[r2SCAN+rVV10] Bi₂Ca₇S₁₀ [R3̄m]: heat of formation = -1.9 eV per atom
[r2SCAN] B₃BeCrTi [Pbam]: heat of formation = -0.6 eV per atom
[PBE] Li2HgO2 [I4/mmm]: heat of formation = -1.4 eV per atom
[r2SCAN+rVV10] tin(II) selenide [R3m]: heat of formation = -0.4 eV per atom [observed: SnSe (Pnma): formation enthalpy -91 kJ/mol (298 K, thermochemical tables)]
[PBEsol] LuMn6Ge4Si2 [P6/mmm]: heat of formation = -0.4 eV per atom
[r2SCAN] O₄TiV [Cmmm]: heat of formation = -2.9 eV per atom
[r2SCAN] EuNaO₆Ti₂ [Cm]: heat of formation = -3.1 eV per atom
[HSE06] zirconium oxide [P4̄3m]: heat of formation = -3.6 eV per atom [observed: ZrO2 (P21/c): formation enthalpy -3.802 eV per atom (at 298.15 K)]
[r2SCAN+rVV10] F₆Fe₂V [P4₂/mnm]: heat of formation = -2.6 eV per atom
[r2SCAN+rVV10] La3MnSb5 [P63/mcm]: heat of formation = -1.0 eV per atom
[r2SCAN+U] Cr₄Er₂O₁₅ [P3̄]: heat of formation = -2.2 eV per atom
[r2SCAN] As₄Ba₃Zn₂ [C2/m]: heat of formation = -1.1 eV per atom
[HSEsol] Cs₂O₃Sn₂ [Pnma]: heat of formation = -1.5 eV per atom
[r2SCAN+U] CdCs₂F₆Ni [Fm3̄m]: heat of formation = -2.7 eV per atom
[PBE] Mn₅O₈ [C2/m]: heat of formation = -1.7 eV per atom
[r2SCAN] NaLaTc2O6 [Pmc21]: heat of formation = -2.3 eV per atom
[HSE06] beta-lithium beryllium silicate: heat of formation = -2.7 eV per atom
[r2SCAN+rVV10] Cl₃IrS [Cm]: heat of formation = -0.6 eV per atom
[r2SCAN] Cs₂H₅Rh [P4/mmm]: heat of formation = -0.3 eV per atom
[r2SCAN] L10 AuCu: heat of formation = -0.1 eV per atom [observed: formation enthalpy -18 kJ/mol (at 320 K, by liquid tin solution calorimetry)]
[r2SCAN+rVV10] AgBr₆KPd [R3]: heat of formation = -0.7 eV per atom
[r2SCAN] potassium magnesium vanadate [I4̄]: heat of formation = -2.6 eV per atom
[r2SCAN+rVV10] GdI₂O₄Tc [I4̄m2]: heat of formation = -1.8 eV per atom
[r2SCAN] Cs2CdIBr3 [P21/m]: heat of formation = -1.6 eV per atom
[r2SCAN] AgBr₃Cs [Pm3̄m]: heat of formation = -1.1 eV per atom
[r2SCAN+rVV10] FeO₆Pb₂Ru [R3]: heat of formation = -1.4 eV per atom
[r2SCAN] CsCl-type MoTa: heat of formation = -0.2 eV per atom
[r2SCAN+rVV10] Cu₂H₂Ni₆O₉ [C2/m]: heat of formation = -1.1 eV per atom
[r2SCAN] AgC₃N₃Na₂ [Cm]: heat of formation = -0.1 eV per atom
[PBE] Cl₂NTa₂ [P3̄m1]: heat of formation = -0.9 eV per atom
[PBE] TbBeSi2 [Cmcm]: heat of formation = -0.4 eV per atom
[HSE06] F₄Lu₂O₂Sr [P3̄m1]: heat of formation = -4.0 eV per atom